Calculated properties

Within HSE06, CuInOS in Pmm2 (same cell size and shape as NaInOS) is found to have a calculated band gap of 0.00 eV.

Within PBE, AsInNSb in P3m1 is found to have a density of 5.783 g/cm³, a mean distance to the nearest neighbour of 2.371 Å, a lattice constant a of 4.166 Å, a lattice constant c of 6.219 Å and a mean distance from the Sb site to its 3 nearest neighbours of 2.420 Å.

GeSi$_{2}$ in Cm ([001] axis strained uniaxially by -0.75%) was studied in PET-OMat-S (machine-learned potential), where its volume equals 21.3 Å³/atom.

Within SCAN, BGaP$_{2}$ in P3m1 ([0001] axis strained uniaxially by +2%) is found to have an energy relative to the unstrained cell of 5.818 meV/atom and a uniaxial stress, positive in tension of 5.926 GPa.

Within revTPSS, MoN$_{2}$Nb in Pmm2 is found to have a density of states within about 0.2 eV of the Fermi level of 0.402 states/eV per atom.

H$_{4}$NbSn in R$\bar{3}$m was studied in PBEsol, where its density equals 6.941 g/cm³, its mean distance to the nearest neighbour equals 1.990 Å, its lattice constant a equals 3.541 Å, its lattice constant c equals 14.26 Å and its mean distance from the Sn site to its 8 nearest neighbours equals 2.272 Å.

Within PBEsol, Cu$_{2}$InO$_{4}$Sc in C2/m ([001] axis strained uniaxially by -1.5%) is found to have a volume of 13.1 Å³/atom.

Within PET-OMAD-S (machine-learned potential), HfMo3N4 in P-3m1 (-1.5% biaxial strain in the (0001) plane) is found to have an energy relative to the unstrained cell of 7.993 meV/atom and a mean in-plane stress, positive in tension of -8.678 GPa.

Within LDA, Zn2AsBr in P3m1 is found to have a volume of 24.0 Å³/atom.

CdMnO$_{2}$ in C2/m ([100] axis strained uniaxially by +0.8%) was studied in PBE, where its largest spin moment on one atom equals 4.360 μB, its energy relative to the unstrained cell equals 0.190 meV/atom and its uniaxial stress, positive in tension equals 0.755 GPa.

CLaLuO in R3m ([0001] axis strained uniaxially by +3%) was studied in PBEsol, where its energy relative to the unstrained cell equals 6.456 meV/atom and its uniaxial stress, positive in tension equals 4.573 GPa.

SiO$_{2}$ (silicon(IV) oxide) in Pccn (biaxial ε$_{∥}$ = +1%, (100) plane) was studied in HSE06@PBE, where its calculated smallest direct gap equals 7.496 eV. As measured, unstrained SiO2 (P42/mnm) has an optical gap of 8.75 eV (single crystal, 290 K, optical absorption threshold).

O$_{4}$RuTa in Cmmm was studied in PBE, where its magnetic moment equals 0.16 μB/atom.

wurtzite cadmium(II) sulfide in P6$_{3}$mc was studied in CHGNet 0.3.0 (machine-learned potential), where its volume equals 26.2 Å³/atom. Experiment gives CdS (P63mc) a volume of 25.12 Å³/atom (diffraction).

Within LDA, CN$_{4}$Ti$_{5}$ in Immm ([001] axis strained uniaxially by -2.4%) is found to have a density of states within about 0.2 eV of the Fermi level of 0.376 states/eV per atom.

SnSi2O6 in C2 was studied in GLLB-SC, where its calculated smallest direct gap equals 6.444 eV.

BaBiInSe$_{6}$Sr in F$\bar{4}$3m was studied in MACE-MPA-0 (machine-learned potential), where its formation energy equals -0.73 eV/atom.

C$_{2}$Ge$_{2}$Si$_{3}$Zr in P3m1 was studied in PBE, where its volume equals 15.3 Å³/atom.

Within MACE-MPA-0+D3(BJ) (machine-learned potential), BiPSnZn in I2$_{1}$2$_{1}$2$_{1}$ (remark: doubtful: it relaxed to a cell whose proportions differ from the given one's by over 8%) is found to have a formation energy of 0.03 eV/atom.

W in Im-3m was studied in PBE, where its lattice constant a equals 3.183 Å, its density equals 18.93 g/cm³ and its mean distance to the nearest neighbour equals 2.757 Å. When it is measured, a = 3.163 Å (bcc) and the density is 19.35 g/cm³ (bcc, 298 K, uncertain).

Within HSE06@PBE, ordered RbMg$_{0.5}$Zn$_{0.5}$F$_{3}$ in P4/mmm (biaxial ε$_{∥}$ = +0.75%, (001) plane) is found to have a calculated band gap of 7.11 eV.

Within PBEsol, F$_{6}$O$_{4}$PbZr$_{3}$ in Fm$\bar{3}$m (under 4 GPa pressure) is found to have a lowest optical phonon at the zone centre (negative if imaginary) of 61.04 cm⁻¹.

Al$_{2}$Ru in I4/mmm was studied in PBE (remark: without LO-TO splitting), where its highest zone-center phonon equals 440 cm-1.

Co$_{2}$FeSn$_{3}$ in Cmmm ([100] axis strained uniaxially by +0.5%) was studied in PET-OMat-S (machine-learned potential), where its volume equals 17.6 Å³/atom.

Within SCAN, Hf3S4Se2 in P3m1 is found to have a calculated smallest direct gap of 1.611 eV.

Ba6ZrSnO2 in P4/mmm was studied in WC, where its density of states within about 0.2 eV of the Fermi level equals 1.169 states/eV per atom.

BN (boron nitride) in P$\bar{6}$m2 was studied in GFN1-xTB (tight binding), where its elastic constant C44 equals 0.39 GPa.

BaO$_{6}$SnTi$_{2}$ in Fm$\bar{3}$m was studied in HSE06, where its calculated smallest direct gap equals 2.981 eV.

tausonite (strontium titanium oxide) (under 4 GPa pressure) was studied in GW (G0W0 from PBE), where its calculated band gap equals 3.37 eV. In the lab, SrTiO3 (cubic perovskite, Pm-3m) at ambient pressure shows a band gap of 3.2 eV.

Within PBE, CGePb$_{2}$ in P$\bar{4}$m2 is found to have a lattice constant a of 4.071 Å, a density of 8.033 g/cm³, a mean distance to the nearest neighbour of 2.489 Å, a shortest distance from C to its first shell of neighbours of 2.406 Å and a longest distance from C to its first shell of neighbours of 2.406 Å.

Within PBE, BaBiMnP in I4/mmm ([001] axis strained uniaxially by -4.5%) (remark: not the ground state) is found to have a mean transverse strain of 1.148 %.

Within r2SCAN, Li$_{2}$MgPb in P6$_{3}$/mmc (biaxial ε$_{∥}$ = -1.2%, (10$\bar{1}$0) plane) is found to have an energy relative to the unstrained cell of 1.330 meV/atom and a mean in-plane stress, positive in tension of -0.788 GPa.